Calculated properties

Co2Sb2Zr (P-3m1, #164), P = 3 GPa / LAK / density of states within about 0.2 eV of the Fermi level: 0.642 states/eV per atom
HSbSe2 (C2/m, #12) / DFT-LDA / volume: 21.4 Å³ per atom
S6SeTeV4 (P1, #1) / r2SCAN+D3(BJ) / formation energy: -0.98 eV per atom
Sr2NiTaO6 (Fm-3m), spins ferromagnetic / r2SCAN+rVV10 / density of states within about 0.4 eV of the Fermi level: 0.148 states/eV per atom / spin polarisation near the Fermi level: 93.95 % / largest spin moment on one atom: 1.027 μB
WMoIrCu (Pmm2) / GGA-PBEsol / volume: 14.1 Å³ per atom
MgO2Zn (I-42d, #122), biaxially strained by -0.75% in the (001) plane / GGA-PBEsol / lowest optical phonon at the zone centre (negative if imaginary): 146.9 cm⁻¹ / mean electronic relative permittivity: 3.761 / long-wavelength refractive index (mean over directions): 1.939
Bi3Pd8SbSr4 (Fmm2, #42) / HSE06 hybrid DFT / volume: 24.6 Å³ per atom
AlMoV2 (P42/mmc, #131) / MACE-MPA-0 (machine-learned potential) / shear modulus (Hill average): 67.84 GPa / Young's modulus (Hill average): 178.0 GPa / elastic constant C11: 279.7 GPa / elastic constant C12: 97.91 GPa / elastic constant C13: 95.41 GPa / elastic constant C33: 283.3 GPa
Ir4Ag3 (I4/mmm) / DFT-LDA / density of states within about 0.2 eV of the Fermi level: 0.705 states/eV per atom
A15 PdV3, [111] axis strained uniaxially by +0.5% / HSE06 hybrid DFT / volume: 13.5 Å³ per atom; vs expt.: unstrained PdV3 (Pm-3n): volume 14.07 Å³/atom (diffraction)
Ge5Se8Sn3 (Cm, #8), Cm ordered phase, 25% dissimilar pairs / rev-vdW-DF2 / energy relative to the Cm order with 75% unlike pairs: 3.783 meV/atom
Al5FeHf (P4/mmm, #123), biaxially strained by -1.2% in the (110) plane / rMS-RPBEl / energy relative to the unstrained cell: 3.535 meV/atom / mean in-plane stress, positive in tension: -2.900 GPa
Br6SnTi (C2/m, #12) / HSE06+D3 / bulk modulus: 15 GPa
3C-AlN, P = 3 GPa / r2SCAN meta-GGA (remark: doubtful) / hole mass (harmonic mean over directions): 0.693 m_e
AgCu2Ir3 (P3m1, #156) / r2SCAN+rVV10 / density of states within about 0.2 eV of the Fermi level: 0.796 states/eV per atom
HfPbS3 (R3c, #161), biaxially strained by -2.4% in the (0001) plane, cell otherwise fixed / B1WC / calculated band gap: 1.81 eV
Co6NiTa2Sn2 (P3m1) / r2SCAN+rVV10 / volume: 13.4 Å³ per atom
MnPd8 (I4/mmm, #139) / r2SCAN meta-GGA / elastic constant C13: 150.0 GPa / elastic constant C33: 219.0 GPa / elastic constant C44: 92.11 GPa / largest spin moment on one atom: 4.264 μB / Poisson's ratio (Hill average): 0.339 / longitudinal speed of sound in a polycrystal: 4.793 km/s
SrPdFeP2 (F222) / PET-OMat-S (machine-learned potential) / volume: 18.3 Å³ per atom
Cr5Fe3Mn3Si5 (R3m, #160), biaxially strained by +3% in the (0001) plane / r2SCAN meta-GGA (remark: doubtful) / lattice constant a: 8.355 Å / lattice constant c: 9.981 Å / density: 6.050 g/cm³ / mean distance to the nearest neighbour: 2.452 Å / shortest distance from Si to its first shell of neighbours: 2.377 Å / longest distance from Si to its first shell of neighbours: 2.999 Å
Al4PAsBiSb (Pm) / PET-MAD-S 1.6+D3(BJ) (machine-learned potential) / shear modulus (Hill average): 32.39 GPa / Young's modulus (Hill average): 82.38 GPa / Poisson's ratio (Hill average): 0.272 / longitudinal speed of sound in a polycrystal: 4.837 km/s / transverse speed of sound in a polycrystal: 2.707 km/s / elastic Debye temperature: 304.5 K
FrRb2TaTe4 (I-42m), I222 order / GGA-PBEsol / energy relative to the I-42m order: 0.001 meV/atom
Bi2CoIn2Ni (R3m, #160) / r2SCAN meta-GGA / volume: 21.3 Å³ per atom
Ni3V4 (P6/mmm, #191) / BEEF-vdW / formation energy: -0.15 eV per atom
Fe2BiNbO6 (R3) / PBEsol+U+SOC / magnetic moment: 0.80 μB per atom
Fe3MnNi3Pt (Cm, #8), shear strain of +3.6% between the [010] and [001] directions / GGA-PBEsol (remark: not the ground state) / magnetic moment: 1.47 μB per atom
F6KTa (R-3m, #166) / OFR2 (remark: doubtful: it includes the strain energy of another functional's geometry) / formation energy: -3.15 eV per atom
Cu2F6U (P321, #150) / GGA-PBEsol / density: 7.222 g/cm³ / mean distance to the nearest neighbour: 2.213 Å / lattice constant a: 5.844 Å / lattice constant c: 3.724 Å / mean distance from the Cu site to its 6 nearest neighbours: 2.230 Å
Ca8Li6AlCd (Cmmm) / GGA-PBEsol / calculated band gap: 0.00 eV
PbS7Zn6 (R3m, #160) / PET-OMat-S+D3(BJ) (machine-learned potential) (remark: without LO-TO splitting) / highest zone-center phonon: 346 cm⁻¹
Li2O (Pnma, #62), uniaxial [001] strain of +1.5%, laterally clamped / r2SCAN0 / calculated smallest direct gap: 8.732 eV
O6WY2 (C2/m, #12) / WC (remark: doubtful: it includes the strain energy of another functional's geometry) / formation energy: -3.07 eV per atom; vs expt.: O6WY2 (P2/c): formation enthalpy -2929 kJ/mol